DFT results

We ran r2SCAN+rVV10 on Hf3SSe5 (space group P3m1) and found that its V/N is 24.7 A^3/atom.
When Co1 Ir7 Ti4 (space group C2/m) (same cell size and shape as Sc4Ir7Co) is calculated with DFT (PBEsol), the density of states within about 0.4 eV of the Fermi energy is 1.325 states/eV per atom.
When O4 V1 Zr1 (space group Pmc21) (same cell size and shape as TiVO4) is calculated with DFT (r2SCAN), the net spin moment is 0.17 μB/atom.
We ran DFT (PBE) on rock-salt TiN (space group Fm-3m) and found that its V/N is 9.7 A^3/atom. Measurements on TiN (Fm-3m) find a volume of 9.49 Å³/atom (diffraction).
We ran PBE+D3 on Al1 Ga1 In2 O6 (space group Cm) (remark: doubtful: it includes the strain energy of another functional's geometry) and found that its formation enthalpy is -1.95 eV per atom.
When Sb2 Te3 (space group R-3m) (at a pressure of 8 GPa) is calculated with r2SCAN+D3(BJ), the V/N is 28.1 A^3/atom. Measurements on Sb2 Te3 (R-3m) at ambient pressure find a volume of 31.24 Å³/atom (diffraction).
We ran PBE+D3(BJ) on 1T-PtSe2 (space group P-3m1) (-1.5% biaxial strain in the (0001) plane) (remark: without LO-TO splitting) and found that its highest Γ-point phonon frequency is 220 cm-1.
When Ba1 Ca1 O6 Zr2 (space group P4/mmm) is calculated with DFT (PBE) (remark: without LO-TO splitting), the highest Γ-point phonon frequency is 764 cm-1.
When CuCo2Ni (space group Pmm2) (+1.12% shear strain between [100] and [001]) is calculated with DFT (PBEsol), the density of states within about 0.2 eV of the Fermi energy is 1.093 states/eV per atom, the mean carrier speed at the Fermi energy is 2.524 10⁵ m/s, the spin polarisation in the vicinity of the Fermi level is -71.00 % and the largest on-site spin moment is 1.675 μB.
When Al4 In2 N1 P5 (space group Cm) (+1.5% strain along the [100] axis, no transverse cell relaxation) is calculated with DFT (PBEsol), the strain energy is 2.146 meV per atom and the applied uniaxial stress (σ > 0 for tension) is 2.316 GPa.
We ran PET-OMat-S (machine-learned potential) on Co2 In1 Ni1 (space group I4/mmm) and found that its formation enthalpy is 0.15 eV per atom.
When Li5 O5 Ta1 (space group C2/m) (+0.8% [100] uniaxial strain) is calculated with rSCAN (remark: doubtful), the hole eff. mass (directional harmonic avg.) is 1.835 m_e.